DFT results

crystal & symmetry & system & theory & remark & calculated E$_{g}$^dir [eV] & experiment \\
\hline
hexagonal ordered Si$_{0.5}$Sn$_{0.5}$ & P6$_{3}$mc, no. 186 & - & PBEsol+SOC & doubtful: the gap is so narrow that the bands may be crossed or inverted & 0.025 & - \\
monoclinic Li$_{2}$HgSnSeTe$_{3}$ & Cm, no. 8 & +2.4% uniaxial strain along [010], other dimensions held & evGW@r2SCAN & - & 1.474 & - \\
monoclinic ordered FrCs$_{1.5}$Na$_{0.5}$H$_{3}$ & Cm, no. 8 & - & HSE06 & - & 2.944 & - \\
In2Ga6Se7S & P3m1 & - & r2SCAN+D4 & - & 1.179 & - \\
orthorhombic sodium bismuth titanate (NaBiTi$_{2}$O$_{6}$) & Imm2, no. 44 & on the lattice of NaBiHf2O6 & DD-RSH-CAM+SOC & - & 5.229 & unstrained Bi0.5Na0.5TiO3 (rhombohedral perovskite, R3c): band gap = 3.3 eV \\
LiYI4 & C2/m & - & GAM & - & 2.231 & - \\
triclinic Sr$_{4}$ZrPb$_{3}$O$_{12}$ & P$\bar{1}$, no. 2 & +0.8% biaxial strain in the (010) plane & HSE06 & - & 2.215 & - \\
Cs2K2OAt2 & I4/mmm & - & r2SCAN+D3(BJ) & - & 1.583 & - \\